With r2SCAN, we obtain for the (100) surface plane of manganese nickel phosphide MnNiP in P4/nmm, no. 129 (8.4 Å film) a net magnetization of 1.19 Bohr magnetons per atom.
With r2SCAN, we obtain for the (010) InAl4As3Sb2 surface in Cm, no. 8 (6.3 Å film) a computed minimum direct energy gap of 0.759 eV.
When MnTe2 (Pa-3) is measured, the volume is 27.89 Å³/atom (diffraction). With rVV10, we obtain for MnTe2 (manganese ditelluride) in P-3m1, no. 164 a mean atomic volume of 26.9 Å3/atom.
With MACE-MPA-0 (machine-learned potential), we obtain for Co3OsGa in Cm a G_Hill of 84.69 GPa, a polycrystalline Young's modulus (Hill) of 219.9 GPa, an ω_max(Γ) of the simulation cell of 186.8 cm-1, an E_mix (ref. Os4Ga and Co4Ga, both I4/m) of 36.30 meV per atom, a ν_VRH of 0.298 and a longitudinal sound speed in the polycrystalline material of 4.944 km/s.
Calculations on the cesium potassium palladium hydride CsKPdH6 in F-43m, no. 216 with LAK yield an E_mix (ref. K2PdH6 and Cs2PdH6, both Fm-3m) of 22.63 meV per atom.
Calculations on the (100) intermetallic Ca2IrPdZn surface in Imm2, no. 44 (6.2 Å film) with HSE06 yield a computed band-gap energy of 0.00 eV.
With HSE06, we obtain for the (110) intermetallic Co8Al surface in I4/mmm, no. 139 (10.5 Å film) (remark: doubtful: it includes the strain energy of another functional's geometry) a surface formation energy of 1.80 J/m².
Calculations on Cl substituting for C in C in Fd-3m (1 in 54) with HSE06 (remark: doubtful) yield a total spin moment per cell of 0.500 Bohr magnetons and a maximum local spin moment of 0.061 Bohr magnetons.
With HSE06, we obtain for the (100) intermetallic ZrNi2Al5 surface in I4/mmm, no. 139 (4.0 Å film) (remark: doubtful: it includes the strain energy of another functional's geometry) a surface formation energy of 1.94 J/m².
Calculations on the (10-10) intermetallic MgNi4Ga3 surface in R-3m, no. 166 (5.9 Å film) with HSE06 yield a work function of 4.03 eV.
Calculations on the (100) surface plane of hafnium titanium sulfide HfTiS4 in P21, no. 4 (5.8 Å film) with HSE06 yield a computed minimum direct energy gap of 0.854 eV.
Calculations on Ni incorporated on the Co sublattice (Ni_Co) (6-fold site) in hafnium cobalt germanide Hf4Co7Ge6 in Im-3m, no. 229 (1 in 14) with LDA yield a mean density of states in a window of roughly ±0.4 eV centred on EF of 0.538 states/eV per atom.
With HSE06, we obtain for Al4PAsSb2 in P3m1, no. 156 a mean atomic volume of 25.4 Å3/atom.
With PET-MAD-S 1.6 (machine-learned potential), we obtain for intermetallic Y3Sc7 in C2/m, no. 12 a lowest zone-center optical phonon frequency (negative if imaginary) of 77.80 cm-1.
With r2SCAN, we obtain for the (100) Ga5P3As2 surface in C2, no. 5 (17.5 Å film) a surface formation energy of 1.27 J/m².
Calculations on Y6P5As in C2/m with r2SCAN yield a smallest interatomic separation of 2.825 Å.